With DFT-LDA, we obtain for HP3-SiS2 (ε_biax = -0.75% in the (001) plane) a min. optical phonon freq. at Γ (imag. as negative) of 120.3 cm^-1, an average high-frequency dielectric constant of 5.809, an isotropically averaged refractive index n(λ → ∞) of 2.410 and an extraordinary minus ordinary refractive index of 0.041. With DFT (PBE), we obtain for a nanosheet of In3Al2GaSe6 (uniaxial ε = +0.75% along the shortest lattice translation) a mean NN distance of 2.574 angstrom, a vertical height h between the lowest and highest atoms of 5.134 angstrom, a shortest Se–neighbor distance in the first coordination shell of 2.498 angstrom, a d_max from Se to its first coordination shell of 2.661 angstrom and an in-plane lateral strain of -0.187 %. Calculations on Ta2O5 in Pmmn (ε_biax = +0.75% in the (001) plane) with PET-MAD-S 1.6 (machine-learned potential) yield an average volume per atom of 14.0 Å³ per atom. In the lab, unstrained Ta2O5 (Pmmm) shows a volume of 12.73 Å³/atom (diffraction). Calculations on cubic perovskite CsCdBr3 in Pm-3m with DFT (PBEsol) yield a Hill shear modulus of 13.47 GPa, a polycrystalline Young's modulus (Hill) of 35.07 GPa, a C11 of 53.97 GPa, a C12 of 17.18 GPa and a C44 of 10.92 GPa. When CsCdBr3 (hexagonal, P63/mmc) is measured, the shear modulus is 7.7 GPa (G66 component).